When Ti<sub>4</sub>Fe<sub>3</sub>Co (space group Pmmm) is calculated with r²SCAN, the Fermi-level density of states is 0.44 per eV per atom.
When AgCrS<sub>2</sub> (space group P6<sub>3</sub>/mmc) is calculated with r²SCAN, the bulk modulus K is 77 GPa.
When Ir<sub>2</sub>Zn (space group P-3m1) is calculated with HSE06, the calculated band gap is 0.00 eV.
We ran r2SCAN+rVV10 on beta-Sb<sub>2</sub>Te<sub>3</sub> and found that its B/G is 2.25, its v<sub>l</sub> is 3.31 km/s, its shear sound velocity is 1.75 km/s, its Debye velocity is 1.96 km/s, its Θ<sub>D</sub> is 184 K and its minimum phonon thermal conductivity is 0.38 W m⁻¹ K⁻¹. As measured, Sb2Te3 (R-3m) has a longitudinal speed of sound of 2900 m/s, or 2.9 km/s (bulk reference value), a transverse speed of sound of 1.75 km/s (polycrystal, 300 K, resonant ultrasound), a mean speed of sound of 1.85 km/s (powder, 20 K, Debye average from the Debye level in nuclear inelastic scattering) and a Debye temperature of 160 K.